## CoPtPdCu [P4mm], Fe-on-Cu substitution, site fraction 1/8
r²SCAN results
average DOS within approximately ±0.4 eV of the Fermi level: 0.670 states/eV per atom
spin polarization near EF: -53.13 %
total magnetization of the cell: 24.58 μ_B
maximum spin magnetic moment on a single atom: 3.479 μ_B

## HgSe (mercury(II) selenide) [Pmmn], (100) facet, t_film = 4.3 Å
HISS+SOC results
EA: 3.88 eV

## SrPdP [P6_3/mmc], S-on-P substitution, site fraction 1/8
r²SCAN results
cell length a: 4.148 angstrom
unit cell dimension c: 8.847 angstrom
mean dopant-site bond length (CN = 3): 2.438 angstrom
relative change in volume per atom: -0.320 %

## La2AsSe [C2/c]
HISS results
average DOS within approximately ±0.4 eV of the Fermi level: 0.323 states/eV per atom

## AgInTe2 (silver indium ditelluride) [P2_1]
MS0 results
remark: doubtful: the gap is so narrow that the bands may be crossed or inverted
calculated energy band gap: 0.10 eV
observed: AgInTe2 (I-42d): band gap = 1.0 eV

## YbPd2 [Fd-3m]
r²SCAN results
remark: doubtful: two programs disagree under PBEsol
mean atomic volume: 18.1 Å³/atom

## TaSe2 (tantalum(IV) selenide) [R-3m]
HSE06+D3(BJ) results
average DOS within approximately ±0.4 eV of the Fermi level: 0.382 states/eV per atom

## TiIrGe [Pnma], (001) facet, t_film = 7.3 Å
HSE results
remark: doubtful: it includes the strain energy of another functional's geometry
surface energy: 2.31 J/m2

## Ti4Fe4CoIr3In4 [P-43m]
r²SCAN results
remark: doubtful
mean atomic volume: 15.2 Å³/atom

## L21 TiCu2Al
r²SCAN results
cell length a: 5.984 angstrom
crystal density: 6.260 g/cm³
mean nearest-neighbor separation: 2.591 angstrom
Cu–neighbour distance averaged over the 8 closest atoms: 2.591 angstrom
observed: a = 6.024 Å

## BaSrCa2Cu [P2/m], La-on-Ba substitution, site fraction 1/6
GGA-PBEsol results
ΔE_sub: 0.78 eV

## anti-Th3P4-type Yb4As3, Lu-on-Yb substitution, site fraction 1/16
r²SCAN results
average DOS within approximately ±0.4 eV of the Fermi level: 0.530 states/eV per atom